DFT results

DFT-PBEsol run on Mo1 Si1 W1 (#216) finished: atomic volume = 17.3 Å^3/atom
DFT-PBEsol run on Ag1 Ti3 (#139) finished: atomic volume = 16.4 Å^3/atom [observed: Ag1 Ti3 (P4/mmm): volume = 17.31 Å³/atom (diffraction)]